Computed values

Q: What does PET-OMat-S (machine-learned potential) give for Li₂CaAsP [#42] (ordered, space group I4mm)?
A: The volume is 18 Å³ per atom.

Task: estimate the MACE-MPA-0 (machine-learned potential) result for AlNi₂Cu₅ [#12].
Answer: volume 12 Å³ per atom

Q: What does r2SCAN give for CoCu₃ [#59] (remark: not the ground state; doubtful: the cell isn't fully relaxed)?
A: The volume is 11 Å³ per atom.

Task: estimate the PBEsol result for TaMo₇ [#71].
Answer: volume 16 Å³ per atom

Q: What does SevenNet-l3i5 (machine-learned potential) give for Ti₂FeAuCo₂Al₂ [#115] (remark: doubtful: it relaxed to a cell whose proportions differ from the given one's by over 8%)?
A: The volume is 13 Å³ per atom.

Task: estimate the SG4 result for B₄NP₂As [#156].
Answer: volume 11 Å³ per atom

Task: estimate the PET-OMAD-S+D3(BJ) (machine-learned potential) result for Ga₂Al₂Se₃S [#156] (P = 4 GPa).
Answer: volume 21 Å³ per atom

Task: estimate the MACE-MPA-0+D3(BJ) (machine-learned potential) result for LiYO₂ [#129].
Answer: volume 13 Å³ per atom
Experiment gives LiYO2 (P21/c) a volume of 12.87 Å³/atom (diffraction).

Task: estimate the PBEsol result for Ba₂TiSnS₆ [#99] (under biaxial strain of -1.6% in the (001) plane).
Answer: volume 25 Å³ per atom

Task: estimate the r2SCAN+rVV10 result for Y₄PbPTe₂ [#74].
Answer: volume 28 Å³ per atom

Q: What does r2SCAN give for Au₃In₃S₃Te₂Se [#8] (remark: doubtful: this method may have relaxed the cell to another structure than the given one)?
A: The volume is 29 Å³ per atom.

Q: What does PET-OMat-S (machine-learned potential) give for EuSrTi₂O₆ [#121] (P = 4 GPa)?
A: The volume is 12 Å³ per atom.

Q: What does MACE-MPA-0 (machine-learned potential) give for Ba₃Al₂O₆ [#139]?
A: The volume is 15 Å³ per atom.

Q: What does r2SCAN+D3(BJ) give for NbW₃S₄Se₄ [#187]?
A: The volume is 19 Å³ per atom.

Task: estimate the PBEsol result for LaAuO₃ [#221].
Answer: volume 14 Å³ per atom
Experimentally, LaAuO3 (Pbcm) has a volume of 15.02 Å³/atom (diffraction).

Q: What does r2SCAN+D3(BJ) give for C₆H₆BFO₂ [#14] (under biaxial strain of +1% in the (010) plane)?
A: The volume is 9 Å³ per atom.
When unstrained C6H6BFO2 (P21/c) is measured, the volume is 10.13 Å³/atom (294 K, diffraction).